Calculated properties

| Crystal | Space group | Case | Method | Remark | Result | measured |
|---|---|---|---|---|---|---|
| In9SnBi2 | P4/mmm | - | DFT-PBEsol | - | lattice parameter a 4.563 Å; c 15.47 Å; calculated density 8.094 g/cm3; mean NN distance 3.226 Å | - |
| Lu3ScGe4 | Cm | -2% biaxial strain in the (010) plane | DFT-r2SCAN | doubtful: the average over energy may be far from the value at the Fermi level itself, and can even change the other way | DOS within ~0.2 eV of E_F 0.426 states/eV per atom | - |
| Ca2GdIr | Cmcm | - | SevenNet-0 (machine-learned potential) | - | lowest optical-branch frequency at the BZ center (negative for an imaginary mode) 41.57 cm^-1 | - |
| InGa4AlP6 | Pmm2 | under uniaxial strain of +2% in the [001] direction | B3PW91 | - | calculated E_g^dir 2.729 eV | - |
| IrAuS4 | P2/m | (001) in-plane biaxial strain of +0.75% | DFT-r2SCAN | - | harmonic mean of the directional hole effective masses 0.646 m_0; strain energy 1.348 meV per atom; average in-plane stress (tensile positive) 1.507 GPa | - |
| MnGa2 | P4/mmm | - | RPA@PBEsol | doubtful: it includes the strain energy of another functional's geometry | formation energy -0.20 eV per atom | - |
| MnWP2 | P63/mmc | - | DFT-HSE06 | - | magnetization M 1.25 Bohr magnetons per atom | - |
| Ca3Au2Zn2Sb4 | P-3m1 | (0001) in-plane biaxial strain of +2.4% | OFR2 | - | DOS within ~0.4 eV of E_F 0.113 states/eV per atom | - |
| Ca2NiZn2 | Immm | - | DFT-PBEsol | - | formation energy -0.21 eV per atom | - |
| TiSeS4 | P2/m | (100) in-plane biaxial strain of -1.2% | PET-OMAD-S+D3(BJ) (machine-learned potential) | - | strain energy 2.653 meV per atom; average in-plane stress (tensile positive) -1.971 GPa | - |
| CsInAs | C2/m | - | MACE-MPA-0 (machine-learned potential) | - | atomic volume 36.7 Å³ per atom | - |
| cubic strontium tin oxide | - | - | DFT-HSE06 | - | atomic volume 13.4 Å³ per atom | SrSnO3 (Pnma): volume 13.13 Å³/atom (diffraction) |